With MACE-MPA-0 (machine-learned potential), we obtain for BC8 Si a volume of 18.4 Å³/atom. As measured, it has a volume of 18.26 Å³/atom (diffraction).